Q: What does HSEsol give for Mg3Ca [Pm-3m]?
A: The lowest optical phonon frequency at Γ (imaginary shown as negative) is 140.6 1/cm.

Q: What does SG4 give for orthorhombic InGa3As2P2 [No. 38]?
A: The max. Γ phonon freq. (computed cell) is 338.9 1/cm.

Q: What does HSE give for orthorhombic Ta2NbAsP2 [No. 38] (-1% axial strain in the [001] direction)?
A: The lowest optical phonon frequency at Γ (imaginary shown as negative) is 139.8 1/cm.

Task: estimate the r²SCAN result for TiSiO4 [Cmmm].
Answer: theoretical density 4.261 g cm⁻³, average nearest-neighbor distance 1.821 Å, lattice constant a 6.221 Å, b 6.290 Å, c 2.788 Å and avg. NN distance at the Ti site (6 neighbors) 1.941 Å

Task: estimate the HSE result for hexagonal HfPtZn4 [No. 191] (remark: doubtful: it includes the strain energy of another functional's geometry).
Answer: E_f -0.42 eV atom⁻¹

Q: What does SCAN give for monoclinic MoRu [No. 11] (remark: doubtful: it includes the strain energy of another functional's geometry)?
A: The E_f is 0.16 eV atom⁻¹.

Q: What does r2SCAN+D3(BJ) give for tetragonal RbCsCaH4 [No. 107]?
A: The lowest optical phonon frequency at Γ (imaginary shown as negative) is 55.25 1/cm, the ⟨ε∞⟩ is 2.939, the direction-averaged n(0) is 1.714 and the linear birefringence (e-ray index minus o-ray index) is -0.013.

Q: What does GGA-PBEsol give for monoclinic Cs2SrSn2Se3S [No. 8]?
A: The E_f is -1.11 eV atom⁻¹.

Q: What does PET-MAD-S 1.6 (machine-learned potential) give for trigonal In6N2P3As [No. 156]?
A: The Voigt–Reuss–Hill shear modulus is 33.38 GPa, the Young's modulus (Voigt–Reuss–Hill average) is 87.46 GPa, the C11 is 124.4 GPa, the C12 is 51.78 GPa, the C13 is 46.45 GPa and the C33 is 154.7 GPa.

Q: What does r²SCAN give for monoclinic Zn5NiO6 [No. 12]?
A: The calculated electronic band gap is 1.38 eV.

Task: estimate the r²SCAN result for trigonal V2Mo2SSe7 [No. 156].
Answer: magnetic moment per atom 0.16 Bohr magnetons per atom

Task: estimate the optB88-vdW result for orthorhombic Si2Te [No. 63] (under 2 GPa).
Answer: density of states N(E) averaged over approximately EF ± 0.2 eV 0.187 states/eV per atom

Task: estimate the AM05 result for tetragonal VSn3 [No. 139] (remark: doubtful: it includes the strain energy of another functional's geometry).
Answer: E_f 0.30 eV atom⁻¹

Q: What does r²SCAN give for rhombohedral Lu4S [No. 166] (same cell size and shape as Sc4S) (remark: without LO-TO splitting)?
A: The ω_max(Γ) is 352 1/cm.

Q: What does r²SCAN give for tetragonal Au4Si [No. 121] (-4.5% axial strain in the [110] direction) (remark: without LO-TO splitting)?
A: The ω_max(Γ) is 322 1/cm.

Q: What does GGA-PBEsol give for orthorhombic WPt2Co [No. 65]?
A: The volume per atom is 14.1 Å3/atom.

Task: estimate the r²SCAN result for tetragonal AgCu2SbTe4 [No. 121] (biaxially strained by -1.5% in the (110) plane).
Answer: volume per atom 29.1 Å3/atom

Task: estimate the LAK result for ZnCdAt4 [I-4] (1 + 1 superlattice) (remark: doubtful: it includes the strain energy of another functional's geometry).
Answer: E_f -0.86 eV atom⁻¹

Q: What does rev-vdW-DF2 give for cubic Ti4Pd3PtGe4 [No. 215]?
A: The calculated electronic band gap is 0.68 eV.

Q: What does optPBE-vdW give for orthorhombic Sc3AlN4 [No. 38] (remark: doubtful: the cell and its end members may not have kept one structure)?
A: The alloy formation enthalpy from the P42/mnm parent compounds AlN and ScN is 66.80 meV/atom.

Q: What does mBJ give for tetragonal CsCdP [No. 129] (remark: doubtful)?
A: The direction-averaged hole mass mh (harmonic mean) is 0.691 m₀.

Experimentally, unstrained KNO3 (Pnma) has a density of 2.1 g/cm³ (specific gravity). Experimentally, unstrained KNO3 (R3m) has a = 5.487, c = 9.156 Å (diffraction).
Q: What does r²SCAN give for γ-nitrate of potash (biaxially strained by +0.5% in the (10-10) plane)?
A: The c is 8.735 Å, the theoretical density is 2.235 g cm⁻³, the average nearest-neighbor distance is 1.565 Å, the distance from oxygen to the closest atom in its first coordination shell is 1.261 Å, the first-shell O bond distance (max.) is 1.262 Å and the lattice strain perpendicular to the (10-10) planes is -0.377 %.

Q: What does PET-OMat-S (machine-learned potential) give for monoclinic Mn8C3N [No. 12]?
A: The isotropic aggregate VS is 3.692 km s⁻¹ and the Debye characteristic temperature from elastic data is 570.6 K.

Q: What does r²SCAN give for tetragonal Y2LaCu [No. 99]?
A: The volume per atom is 28.7 Å3/atom.

Q: What does r²SCAN give for orthorhombic Al2B3N5 [No. 44] (under 6 GPa)?
A: The lattice constant a is 2.739 Å, the b is 13.63 Å, the c is 3.978 Å, the theoretical density is 3.498 g cm⁻³, the average nearest-neighbor distance is 1.629 Å and the distance from nitrogen to the closest atom in its first coordination shell is 1.570 Å.

Task: estimate the GGA-PBEsol result for MgAu6In [P-6m2].
Answer: E_f -0.27 eV atom⁻¹

Q: What does HSE give for monoclinic CdZn3SeTe2S [No. 6]?
A: The max. Γ phonon freq. (computed cell) is 269.0 1/cm and the alloy formation enthalpy from the Amm2 parent compounds CdZn3SeTe3 and CdZn3SeS3 is 24.65 meV/atom.

Task: estimate the GGA-PBEsol result for cubic FeWF6 [No. 225].
Answer: magnetic moment per atom 0.25 Bohr magnetons per atom

Task: estimate the PET-MAD-S 1.6 (machine-learned potential) result for Ti2Ru3RhAl2 [I-4m2].
Answer: lowest optical phonon frequency at Γ (imaginary shown as negative) 142.1 1/cm

Task: estimate the MS-PBEl result for B1 tantalum(IV) carbide (biaxially strained by -1.5% in the (110) plane).
Answer: density of states N(E) averaged over approximately EF ± 0.2 eV 0.298 states/eV per atom, ⟨vF⟩ 9.907 10⁵ m/s, strain energy per atom 10.37 meV/atom and mean in-plane normal stress in the tension-positive convention -10.47 GPa

Q: What does GGA-PBEsol give for rhombohedral Hg7Se4Te3 [No. 160] (same cell size and shape as Pb7Se4Te3)?
A: The density of states N(E) averaged over approximately EF ± 0.4 eV is 0.121 states/eV per atom.

Q: What does GGA-PBEsol give for trigonal Li2SnN2 [No. 164]?
A: The volume per atom is 10.0 Å3/atom.